Computed values

As₂GeO₅ (Cmc2₁, no. 36) | r2SCAN meta-GGA | enthalpy of formation -1.37 eV atom⁻¹
NaAlS₂ (I4̄2d, no. 122) | DD-PBE0 | theoretical lowest direct band-gap energy E_dir 5.576 eV
PbMg2CdZn2Se6 (Cm) | HSE06 hybrid DFT (remark: doubtful) | hole effective mass (harmonic mean over directions) 1.262 m_0
Au₄PdSn₃ (Pmm2, no. 25) | PET-MAD-S 1.6 (machine-learned potential) | enthalpy of formation -0.03 eV atom⁻¹
TiPdGe (P6̄2m, no. 189), (0001)-plane biaxial strain: +1.2% | SevenNet-0 (machine-learned potential) | cell volume per atom 16.0 Å³ per atom [measured: unstrained TiPdGe (P-62m): volume = 15.52 Å³/atom (293 K, diffraction)]
L21 Co₂MnSn | GGA-PBEsol | theoretical band gap E_g 0.00 eV
Ta₄SbC₂As (P6̄m2, no. 187) | r2SCAN meta-GGA | density 13.09 g/cm3 | mean distance to the closest neighbouring atom 2.356 angstrom | a-axis length 3.348 angstrom | lattice constant c 12.34 angstrom | mean distance between the antimony site and the 12 closest atoms 3.122 angstrom
ordered Hf₀.₅Ti₀.₅N (Pmmn, no. 59) | r2SCAN meta-GGA | a-axis length 3.116 angstrom | unit cell dimension b 4.401 angstrom | lattice constant c 6.212 angstrom | density 9.918 g/cm3 | mean distance to the closest neighbouring atom 2.162 angstrom